With HSE06@PBE, we obtain for cubic K$_{3}$Bi a theoretical lowest direct bandgap of 0.740 eV.
Calculations on a two-dimensional crystal of SnBiInTe$_{4}$ (under an in-plane biaxial strain of +0.75%) with HSE06@PBE yield a theoretical lowest direct bandgap of 1.010 eV.
With HSE06@PBE, we obtain for a two-dimensional crystal of ordered Sn$_{0.5}$Ge$_{0.5}$Sb$_{2}$S$_{4}$ (remark: doubtful: the step to a band edge, which was taken from another method's bands, may not hold here) a theoretical lowest direct bandgap of 0.658 eV.
With PW91, we obtain for rock-salt CdS a theoretical lowest direct bandgap of 1.580 eV. Experimentally, CdS (P63mc) has a band gap of 2.42 eV.
With HSE06@PBE, we obtain for HfMoO5 (Pmn21) a theoretical lowest direct bandgap of 2.422 eV.
Calculations on orthorhombic Sb$_{2}$Se$_{3}$ (Pnma, no. 62) with DFT-LDA yield a theoretical lowest direct bandgap of 0.748 eV. Experimentally, it has a smallest direct gap of 1.17 eV (orthorhombic, 298 K).
With HSE06@PBE, we obtain for a two-dimensional crystal of PtTe$_{2}$ (under an in-plane biaxial strain of +1%) a theoretical lowest direct bandgap of 1.327 eV.
Calculations on 2H-SiC (P63mc) (+2.25% shear strain between [0001] and [1-100]) with GFN1-xTB (tight binding) yield a theoretical lowest direct bandgap of 4.200 eV. Measurements on unstrained SiC (cubic, F-43m) find a smallest direct gap of 6.0 eV (300 K).